| Formula | Space group | Case | Theory | Remark | Net magnetic moment [μB/atom] | measured |
|---|---|---|---|---|---|---|
| URu2Si2 | I4/mmm | - | r2SCAN | not the ground state | 0.5 | - |
| RuCa3O6 | No. 12 | on the lattice of Ba3RuO6 | GAM | - | 0.2 | - |
| Cr2Sr3O8 | No. 166 | +0.75% uniaxial strain along [0001] | r2SCAN | - | 0.2 | unstrained Cr2Sr3O8 (monoclinic, orbitally ordered, C2/c): saturation moment per atom 0.1515 μB (single crystal, in a saturating field, 1.5 K, pulsed high-field magnetisation) |
| Ni5Pt2Co | No. 139 | - | PBEsol | - | 0.7 | - |
| TaCrIrNi | Pmmm | - | OFR2 | - | 0.3 | - |
| IrHfSr2O6 | No. 12 | at 10 GPa | PBEsol | - | 0.1 | - |
| Mn4Sr2Si3Ge | No. 38 | at 2 GPa | PBEsol | - | 0.8 | - |
| MnSr2Ge2OS6 | No. 113 | spins alternating (100) planes | r2SCAN | - | 0.0 | - |
| CuCa2F8 | No. 12 | +2% biaxial strain in the (010) plane | AM05 | - | 0.1 | - |
| wolframite-type manganese(II) molybdate | - | -2.25% biaxial strain in the (001) plane | LC-ωPBE | - | 0.8 | - |
| MnFe2PtPd2 | C2/m | on the lattice of MnFe2PtNi2 | r²SCAN-L | - | 1.7 | - |
| GaFe2La | No. 194 | - | LAK | - | 1.2 | - |
| Mn2CSb | No. 194 | - | AM05 | - | 0.9 | - |
| RhCo7 | P-6m2 | +1.2% biaxial strain in the (11-20) plane | r2SCAN | - | 1.7 | - |
| CoYF5 | No. 15 | - | r2SCAN | - | 0.4 | - |
| HfV3S5Te3 | P3m1 | - | r²SCAN+D3(BJ) | - | 0.3 | - |
| CuNi6Pt | No. 123 | - | vdW-DF-cx | - | 0.5 | - |
| Ti7Fe4Co2 | C2/m | at 3 GPa | PBEsol | - | 0.2 | - |
| MgFe2MnN | No. 123 | +2% biaxial strain in the (001) plane, other dimensions held | HSE06 | - | 1.7 | - |
| AlFe3Mg2 | No. 166 | - | HSE06 | - | 1.3 | - |
| 2H-copper(I) chromite | - | spins parallel | HSE06 | - | 0.8 | - |
| Pt3Co | No. 65 | - | LDA | - | 0.7 | Co0.25Pt0.75 (Pm-3m): saturation moment per atom 0.7 μB |
| α′-FeCo | - | - | PBEsol | - | 2.2 | saturation moment per atom 2.5 μB (0 K) |
| TiRbBr3 | No. 194 | - | HSE06 | doubtful: the k-mesh, or the interpolation on it, may be too coarse | 0.2 | - |